* LaAl3, (0001)-oriented slab, about 9 Å thick, with indium in place of the outermost aluminum: PBE+D3(BJ) calculated energy gap 0.00 eV
* (11-20) trigonal ZnSiN2 surface in P3m1, 9.1 Å slab: HSE06@PBE calculated minimum vertical band gap 2.542 eV
* wurtzite AlN in P63mc, (10-10) surface, 10.8 Å film: HSE06@PBE IP 6.54 eV [measured: AlN (P63mc): ionisation energy 9.5 eV (air-exposed epitaxial film, unchanged after sputter and anneal, synchrotron ARUPS)]
* BiSbSeTe2 in C2/m, sheet, 1 layer: BLYP+D3(BJ) (remark: doubtful) hole effective mass mh* harmonically averaged over directions 0.276 m₀
* hcp Ag in P63/mmc: r2SCAN+D3(BJ) density of states N(E) averaged over approximately EF ± 0.4 eV 0.262 states/eV per atom
* Al2CO in P-6m2, (11-20) surface, 3.5 Å film: r2SCAN surface energy σ 1.27 J m⁻²
* hexagonal LiY3S3Se2 in P-62m: PBEsol elastic stiffness c11 56.96 GPa, elastic stiffness c12 49.14 GPa, elastic stiffness c13 20.13 GPa, elastic stiffness c33 46.14 GPa, elastic stiffness c44 -4.23 GPa
* orthorhombic NaNO2 in Imm2: r2SCAN b lattice parameter 5.383 Å, c lattice constant 5.498 Å [measured: a = 3.502, b = 5.379, c = 5.521 Å (30 K, diffraction, on the paper's own axes)]
* SnPbSSe, ultrathin sheet: PBEsol ΔE_mix vs. isostructural 2D Sn2SSe and 2D Pb2SSe -0.777 meV per atom
* trigonal Pd3P2S8 in P-3m1, ultrathin sheet, N = 2 layers: r2SCAN+D3(BJ) electron affinity 4.73 eV
* trigonal GeSi2C2Sn in P3m1, Si_Sn[0] center, supercell of 24 atoms: PBEsol density of states N(E) averaged over approximately EF ± 0.4 eV 0.132 states/eV per atom
* 3R-NbSe2 in R3m, sheet, 3 layers: LDA density of states N(E) averaged over approximately EF ± 0.2 eV 0.894 states/eV per atom
* zinc-blende BP in F-43m: optB88-vdW calculated energy gap 1.47 eV [measured: band gap 2.0 eV (298 K)]
* monoclinic ordered ZrSi0.5Ge0.5 in P21/m, Nb_Zr center (next to 3 Ge and 4 Si), 25% Nb substitution: MS2 density of states N(E) averaged over approximately EF ± 0.4 eV 0.377 states/eV per atom
* monoclinic Sc4AlInN6 in C2/m: PW91 electron band mass 0.40 m₀
* Pd in Fm-3m, (111) surface, 17.9 Å film: PBEsol surface energy σ 1.64 J m⁻² [measured: Pd (fcc, Fm-3m): mean surface energy 2.1 J/m²]
* (010) monoclinic ordered Ga0.5Al0.5Sb surface in Cm, 8.2 Å slab: WC (remark: doubtful: it includes the strain energy of another functional's geometry) surface energy σ 0.54 J m⁻²
* Ga6Te3Se2S, ultrathin sheet: HSE06@PBE (remark: doubtful) electron affinity 4.19 eV
* monoclinic Ge2Si5 in Cm, V_Ge[0] center (site 3 of 4), Ge-rich case, periodic cell with 42 atoms: RPBE (remark: doubtful: it includes the strain energy of another functional's geometry) formation energy E_f 2.97 eV
* (010) M'-YTaO4 surface, 5.4 Å slab: PBE (remark: doubtful: it includes the strain energy of another functional's geometry) surface energy σ 0.55 J m⁻²
* CuPt-ordered In0.5Ga0.5Sb, As_Sb center (next to 3 Ga and 1 In), 1 in every 14 substituted: LDA energy of substitution -0.04 eV
* HfO2 in Pca21, (100) surface, 7.9 Å film: PBE0@PBE calculated minimum vertical band gap 6.618 eV [measured: bulk HfO2 (monoclinic, P21/c): smallest direct gap 5.61 eV (powder, 300 K, diffuse reflectance)]
* (100) orthorhombic perovskite LaScO3 surface, 5.8 Å slab: B3LYP calculated energy gap 4.84 eV [measured: bulk LaScO3 (Pnma): band gap 6.0 eV (onset of optical conductivity)]
* WSe2, Nb_W center in a sheet, 11.1% Nb substitution: HSE06 (remark: doubtful: a missing or small moment may come from starting with too little spin, or none) net spin magnetisation per cell 0.000 Bohr magnetons, maximum atom-resolved spin moment 0.000 Bohr magnetons